Cu2CdIn2Se5 (space group Cm) / SCAN0 / theoretical band gap: 1.38 eV
Mo3In (space group P4/mmm), in the Ta3In lattice / HSE / density of states within about 0.2 eV of the Fermi level: 0.479 states/eV per atom / mean Fermi velocity: 4.692 10⁵ m/s
Rh2Cu (space group I4/mmm), in the Au2Cu lattice / GGA-PBEsol / resistivity from phonons at 300 K (in the basal plane): 25.41 μΩ cm / resistivity from phonons at 300 K (along c): 31.63 μΩ cm / electron-phonon coupling constant λ: 0.574 / electrons' mean free path at 300 K: 2.909 nm
ordered Hg0.8Cd0.2S (space group R3m) / TM (remark: doubtful: it includes the strain energy of another functional's geometry) / energy of formation: -0.21 eV per atom
PtRh5 (space group P-62m) / GGA-PBEsol / resistivity at 300 K: 11.4 μΩ cm
B2 RhAl (space group Pm-3m), uniaxial [110] strain of +1% / vdW-DF-cx / lowest optical phonon at the zone centre (negative if imaginary): 283.1 cm⁻¹
MgZn3TeS2Se (space group Amm2) / HSE / hole mass (harmonic mean over directions): 0.433 m_e / shear modulus (Hill average): 25.26 GPa / Young's modulus (Hill average): 66.11 GPa / highest zone-centre vibration of the computed cell: 365.8 cm⁻¹ / energy of mixing from MgZn3S3Se and MgZn3Te3Se in the Amm2 structure: 57.52 meV/atom / Poisson's ratio (Hill average): 0.309
Zn3Ge (space group Pm-3m) / vdW-DF3-opt2 / density of states within about 0.2 eV of the Fermi level: 0.364 states/eV per atom
Al3GaGeSb2Te (space group Cm) / GGA-PBEsol (remark: doubtful) / mean electronic relative permittivity: 13.13 / long-wavelength refractive index (mean over directions): 3.623
Co2Si (space group Fm-3m), (001) biaxial strain, ε = -1% / WC / density of states within about 0.2 eV of the Fermi level: 1.505 states/eV per atom / mean Fermi velocity: 2.923 10⁵ m/s / spin polarisation near the Fermi level: -22.01 % / largest spin moment on one atom: 0.155 μB
Ba4SeTe3 (space group Pmmm) / GGA-PBEsol / static permittivity: 14.0
TaTiPd2Cu2Al2 (space group P-4m2) / SCAN / density of states within about 0.2 eV of the Fermi level: 0.252 states/eV per atom
AgAu5Ga2 (space group I4/mmm) / GGA-PBEsol / volume: 16.8 Å³ per atom
W2C (space group P-31m) / GGA-PBEsol / resistivity at 300 K: 38.8 μΩ cm [experiment: W2C (phase not stated): resistivity 80 μΩ cm]
ordered Hg0.5Zn0.5Te (space group I-42d), at 4.5 GPa / DFT-LDA / volume: 28.0 Å³ per atom
Be3Zn3S5Se (space group P3m1), (0001) biaxial strain, ε = +2% / GGA-PBEsol / theoretical band gap: 2.15 eV
TiPdPb (space group F-43m) / r²SCAN / bulk modulus: 119 GPa
Ba2CuNiGe6 (space group Amm2), at 8 GPa / HSE / density of states within about 0.2 eV of the Fermi level: 0.254 states/eV per atom
LiIrSe2 (space group P-3m1) / r²SCAN / volume: 18.1 Å³ per atom
HfZrPt2S6Se2 (space group Cm) / revTPSS (remark: doubtful) / mean electron mass: 0.57 electron masses
YGa4AlP6 (space group P3m1) / GGA-PBEsol (remark: doubtful) / mean electronic relative permittivity: 10.35 / long-wavelength refractive index (mean over directions): 3.217
PdPt3As8 (space group R-3) / GGA-PBEsol / volume: 17.9 Å³ per atom
RbRhTe2 (space group P-3m1) / GGA-PBEsol / elastic Debye temperature: 213.9 K
CaInLaGa (space group F-43m) / r²SCAN / resistivity at 300 K: 42.1 μΩ cm
NbPt3 (space group Pm-3m), in the NbRh3 lattice / HSE / density of states within about 0.2 eV of the Fermi level: 0.960 states/eV per atom / mean Fermi velocity: 3.473 10⁵ m/s
zinc-blende CdSe (space group F-43m), (111) biaxial strain, ε = -3% / WC / volume: 27.5 Å³ per atom [experiment: unstrained CdSe (P63mc): volume 28.05 Å³/atom (diffraction)]
In2Ge2ScGaSe6 (space group C2) / TM (remark: doubtful: it includes the strain energy of another functional's geometry) / energy of formation: -0.56 eV per atom
Zn2AsI (space group I-42d) / r²SCAN / mean electron mass: 0.13 electron masses
Hf6O (space group P-31m) / GGA-PBEsol / density: 13.61 g/cm³ / mean distance to the nearest neighbour: 2.246 Å / lattice constant a: 5.499 Å / lattice constant c: 5.064 Å / mean distance from the Hf site to its first shell of neighbours: 2.246 Å
CaMgCu (space group P4/nmm) / HSE / theoretical band gap: 0.00 eV
LaCu4Pd (space group F-43m) / GGA-PBEsol / density of states within about 0.2 eV of the Fermi level: 0.551 states/eV per atom / shear modulus (Hill average): 45.23 GPa / Young's modulus (Hill average): 121.0 GPa / elastic constant C11: 183.7 GPa / elastic constant C12: 93.67 GPa / elastic constant C44: 45.37 GPa
HfSeTe (space group P3m1) / optB88-vdW / lowest optical phonon at the zone centre (negative if imaginary): 86.61 cm⁻¹